DFT (LDA) gives SrCuOS (Pm) (-3% uniaxial strain along [100], other dimensions held) a near-Fermi-level density of states (DOS, window half-width ≈ 0.2 eV) of 0.350 states/eV per atom and a longitudinal stress in uniaxial tension (+) or compression (−) of -3.080 GPa.
DFT-r2SCAN gives a 2D form of CaCdCl4 an EA of 3.74 eV.
PET-MAD-S 1.6 (machine-learned potential) gives AlN a mean atomic volume of 10.4 Å3/atom. Measurements on it find a volume of 10.43 Å³/atom (diffraction).
DFT (LDA) predicts that TaMnIrAl (F-43m) has a mean atomic volume of 13.6 Å3/atom.
vdW-DF gives FeSi (P63/mmc) (started as wurtzite) (remark: doubtful) a ΔE relative to P213 of 573.0 meV atom⁻¹.
PBE+D3(BJ) predicts that PtSeTe (P3m1) (at 1 GPa) has a volume strain ε_V of -1.339 %.
DFT-PBEsol gives Pb2CuIn (P4/mmm) (on the lattice of Pt2CuIn) an average nearest-neighbor distance ⟨d_NN⟩ of 2.754 Å and a mean Pb-site bond distance (CN = 12) of 2.781 Å.
EAM (force field) gives NiAgCu2 (P4/mmm) (remark: without LO-TO splitting) a highest-frequency Γ mode without LO–TO splitting of 236 1/cm.
GFN1-xTB (tight binding) predicts that zinc blende SiGe (F-43m) (+1.5% biaxial strain in the (001) plane, other dimensions held) has a strain energy of 5.324 meV atom⁻¹ and an avg. in-plane stress (+ = tension) of 2.346 GPa.
PBE0@PBE predicts that Ga2AlP3 (P3m1) (-2% uniaxial strain along [0001]) has a computed minimum direct energy gap of 3.205 eV.
DFT-PBE gives zinc-blende CdSe (F-43m) a mass per unit volume of 5.375 g/cm3, an average nearest-neighbor distance ⟨d_NN⟩ of 2.678 Å, an a-axis lattice constant of 6.184 Å and a mean Se-site bond distance (CN = 4) of 2.678 Å. In the lab, it shows a density of 5.674 g/cm³ (sphalerite) and a = 6.052 Å (zincblende, 300 K).
DFT-PBE gives KTaO3 (Pm-3m) (+0.8% biaxial strain in the (001) plane) a strain energy of 2.310 meV atom⁻¹ and an avg. in-plane stress (+ = tension) of 3.534 GPa.
HSE06@PBE predicts that In4Ga2P3As3 (Cm) has a computed minimum direct energy gap of 0.923 eV.
PBEsol0 gives β-GeTe (remark: doubtful) a computed minimum direct energy gap of 1.026 eV.
DFT-r2SCAN predicts that PbHfO2S (P4/mmm) has a mean atomic volume of 17.2 Å3/atom.
DFT-PBEsol gives Li2NbOsS6 (R-3) (at 8 GPa) a near-Fermi-level density of states (DOS, window half-width ≈ 0.2 eV) of 0.646 states/eV per atom.